First-principles data

At the PBE level, K2CuBiBr6 (space group Fm-3m) (at the lattice parameters of K2CuBiI6) shows a conduction-band effective mass of 0.29 m_0.
At the PBE level, SnSiO4 (space group C2221) shows a hole effective mass (harmonic mean over directions) of 4.045 m_0.
At the PBEsol level, PtFe (space group R-3m) (-2% biaxial strain in the (0001) plane) (remark: not the ground state) shows a strain along the (0001) plane normal of 1.145 %.
According to PET-OMAD-S (machine-learned potential), OsTcO6 (space group P4/mmm) (+0.5% uniaxial strain along [001]) has a V/N of 13.0 Å^3/atom.
At the PBE level, Y2MgZrO6 (space group P21/c) shows a volumetric mass density of 5.200 g cm⁻³, a mean distance to the closest neighbouring atom of 2.105 Å, a unit cell dimension a of 8.022 Å, a lattice constant b of 5.406 Å, a lattice parameter c of 5.735 Å and a lattice angle β of the conventional cell of 91.23 °.
At the PBE+D3(BJ) level, Mo4Se5Te3 (space group P3m1) shows a V/N of 21.3 Å^3/atom.
At the HSE06 level, GeSe2 (space group I-42d) (uniaxially strained by +1.5% along [001]) shows a calculated bandgap energy of 2.48 eV. In experiments on unstrained GeSe2 (amorphous), the optical gap is 2.18 eV (298 K, Tauc gap).
At the SevenNet-l3i5 (machine-learned potential) level, Fe2PdMn (space group P3m1) (+2% biaxial strain in the (0001) plane) (remark: not the ground state; doubtful: it relaxed to a cell whose proportions differ from the given one's by over 8%) shows a V/N of 13.5 Å^3/atom.
At the SevenNet-0 (machine-learned potential) level, MgAl2ZrO6 (space group P4/mmm) shows a lowest ω_opt(Γ) (< 0 if imaginary) of -233.1 cm⁻¹.
At the PBE level, CaPbF4 (space group P4/mmm) (remark: without LO-TO splitting) shows a top zone-centre optical mode of 352 cm⁻¹.
At the GW (G0W0 from PBE) level, Si3Ge2Sn (space group P3m1) ((0001)-plane biaxial strain: -0.5%) shows a calculated bandgap energy of 0.59 eV.
At the PBE level, GaTa (space group Cmmm) (uniaxially strained by +1.5% along [010]) shows a longest Ga–neighbour distance in the first coordination sphere of 3.086 Å and an average transverse strain of -0.423 %.
At the r²SCAN level, SnWO5 (space group I4mm) (under 6 GPa) (remark: doubtful) shows a hole effective mass (harmonic mean over directions) of 1.484 m_0.
According to MACE-MPA-0 (machine-learned potential), 4H-Si has a V/N of 20.5 Å^3/atom. In the lab, Si (Fd-3m) shows a volume of 20.02 Å³/atom (diffraction).
At the PBEsol level, hexagonal La2O2S (space group P-3m1) shows a unit cell dimension a of 4.016 Å, a lattice parameter c of 6.871 Å, a volumetric mass density of 5.916 g cm⁻³, a mean distance to the closest neighbouring atom of 2.520 Å, a shortest La–neighbor distance in the first coordination shell of 2.397 Å and a longest La–neighbour distance in the first coordination sphere of 2.403 Å. Experiment gives it a = 4.051, c = 6.943 Å (A-type rare earth oxide) and a density of 5.77 g/cm³.
At the LDA level, Pb3BrI5 (space group P3m1) shows a C13 of 12.50 GPa, a C33 of 22.46 GPa, a C44 of 7.05 GPa and a νH of 0.317.
At the HSE06 level, Si3GeSn2 (space group Imm2) shows a calculated bandgap energy of 0.86 eV.
According to HSE06, KTlAl2H8 (space group Cmmm) has a calculated bandgap energy of 2.14 eV.
According to r²SCAN+D3(BJ), InGa2P3 (space group I-4m2) has a conduction-band effective mass of 0.15 m_0.
According to PBEsol, zinc-blende CdTe (space group F-43m) has a V/N of 34.2 Å^3/atom. As measured, CdTe (F-43m) has a volume of 34.01 Å³/atom (diffraction).
According to MACE-MPA-0 (machine-learned potential), Sc4In3GaN8 (space group Pm) has a bulk modulus B of 174 GPa.
At the r²SCANh level, ZnHg2STe2 (space group P3m1) (remark: doubtful: the run may have ended in a false, metastable or unconverged electronic or spin state) shows a calculated minimum direct band gap of 0.262 eV.
According to LDA, In4Se3S (space group Pm-3m) (uniaxially strained by -1.5% along [111]) has a V/N of 23.3 Å^3/atom.
According to Tersoff (force field), GeSi2 (space group I-4m2) (uniaxially strained by -2% along [001]) (remark: without LO-TO splitting) has a top zone-centre optical mode of 520 cm⁻¹.